First-principles data

Crystal; Space group; expt.; Method; Compression modulus [GPa]
sinoite (Si2ON2); -; -; PET-OMat, Reuss's bound at 300 K, on a structure that the potential relaxed and DFT didn't; 133
Be2C; Fm-3m, cubic; -; PBEsol; 206
YB6; Pm-3m, cubic; bulk modulus 165.9 GPa (cubic CaB6-type, 300 K, synchrotron X-ray diffraction in diamond anvil cell); r²SCAN+rVV10; 181
Ca2Fe2O5; Pnma; -; r²SCAN+D3; 141